When BiFeO3 (R3c) is measured, the volume is 12.46 Å³/atom (298 K, diffraction). r²SCAN+U predicts that orthorhombic BiFeO<sub>3</sub> (Pbam, No. 55) has a volume per atom of 13.0 Å³/atom.

GGA-PBE gives double perovskite Ba<sub>2</sub>YSbO<sub>6</sub> (Fm-3m, No. 225) a volume per atom of 15.4 Å³/atom.

r²SCAN+rVV10 predicts that orthorhombic MgSeO<sub>3</sub> (Pnma, No. 62) has a volume per atom of 11.2 Å³/atom.

r²SCAN+rVV10 gives monoclinic AuO (C2/m, No. 12) a volume per atom of 14.9 Å³/atom.

GGA-PBE gives rhombohedral La<sub>5</sub>Ni<sub>4</sub>P<sub>5</sub> (R-3m, No. 166) a volume per atom of 20.4 Å³/atom.

r²SCAN predicts that trigonal NiTeSe (P3m1, No. 156) has a volume per atom of 20.8 Å³/atom.

HSEsol predicts that tetragonal NaGaS<sub>2</sub> (I-42d, No. 122) has a volume per atom of 22.4 Å³/atom.

GGA-PBE gives ScCuSn (R3m) a volume per atom of 19.8 Å³/atom.

GGA-PBE predicts that Be2BC (P-3m1) (no spin) has a volume per atom of 6.6 Å³/atom.

As measured, VBO3 (R-3c) has a volume of 8.64 Å³/atom (diffraction). GGA-PBE gives monoclinic VBO<sub>3</sub> (C2/c, No. 15) a volume per atom of 8.9 Å³/atom.

GGA-PBE gives cubic CdCr<sub>2</sub>Te<sub>4</sub> (Fd-3m, No. 227) a volume per atom of 28.6 Å³/atom.

r²SCAN gives Cs2ThF6 (Fm-3m) a volume per atom of 24.2 Å³/atom.

vdW-DF3-opt2 predicts that hexagonal CsPtO<sub>3</sub> (P6<sub>3</sub>/mmc, No. 194) has a volume per atom of 18.5 Å³/atom.

r²SCAN gives tetragonal NbRh<sub>2</sub>Be (P4/mmm, No. 123) a volume per atom of 13.1 Å³/atom.

r²SCAN+rVV10 gives trigonal Na<sub>2</sub>PdTe (P-3m1, No. 164) a volume per atom of 27.3 Å³/atom.

As measured, VOF3 (P21/c) has a volume of 13.02 Å³/atom (183 K, diffraction). r²SCAN+D4 predicts that orthorhombic VOF<sub>3</sub> (Pmm2, No. 25) has a volume per atom of 19.8 Å³/atom.

r²SCAN predicts that trigonal Mg<sub>2</sub>TiC<sub>2</sub> (P-3m1, No. 164) has a volume per atom of 13.5 Å³/atom.

GGA-PBE gives trigonal MgAl<sub>2</sub>CS<sub>2</sub> (P-3m1, No. 164) a volume per atom of 15.9 Å³/atom.

r²SCAN predicts that NaLi2VO4 (I-42m) has a volume per atom of 11.3 Å³/atom.

r²SCAN+rVV10 gives cubic Cs<sub>2</sub>PoCl<sub>6</sub> (Fm-3m, No. 225) a volume per atom of 31.8 Å³/atom.

GGA-PBE predicts that rhombohedral Cs<sub>4</sub>KGdO<sub>4</sub> (R3, No. 146) has a volume per atom of 31.1 Å³/atom.

As measured, La2Sn5 (Cmmm) has a volume of 27.70 Å³/atom (293 K, diffraction). r²SCAN gives orthorhombic La<sub>2</sub>Sn<sub>5</sub> (Cmmm, No. 65) a volume per atom of 28.5 Å³/atom.

r²SCAN predicts that trigonal Tl(PF<sub>6</sub>)Ar<sub>2</sub> (P-3m1, No. 164) has a volume per atom of 20.8 Å³/atom.

r²SCAN+rVV10 gives tetragonal BaNbO<sub>3</sub>Br (I4mm, No. 107) a volume per atom of 18.5 Å³/atom.

In experiments on HfO2 (Fm-3m), the volume is 11.15 Å³/atom (diffraction). r²SCAN predicts that c-HfO<sub>2</sub> has a volume per atom of 10.8 Å³/atom.

r²SCAN+rVV10 gives monoclinic CuZn<sub>4</sub>As<sub>3</sub> (Cm, No. 8) a volume per atom of 18.5 Å³/atom.

HSEsol predicts that KCaInSb2 (I-4m2) has a volume per atom of 34.1 Å³/atom.

HSEsol gives tetragonal NaIn<sub>3</sub>Te<sub>4</sub> (I422, No. 97) a volume per atom of 30.6 Å³/atom.

r²SCAN predicts that tetragonal LaMoN<sub>2</sub>H (P4/mmm, No. 123) has a volume per atom of 12.0 Å³/atom.

r²SCANh gives rhombohedral HgHf(BO<sub>3</sub>)<sub>2</sub> (R-3, No. 148) a volume per atom of 11.2 Å³/atom.

In the lab, ZrRu (Pm-3m) shows a volume of 17.21 Å³/atom (diffraction). r²SCAN gives B2 ZrRu a volume per atom of 17.3 Å³/atom.

r²SCAN+U predicts that triclinic Ca<sub>5</sub>Ti<sub>5</sub>Ge<sub>2</sub>F<sub>38</sub> (P-1, No. 2) has a volume per atom of 15.3 Å³/atom.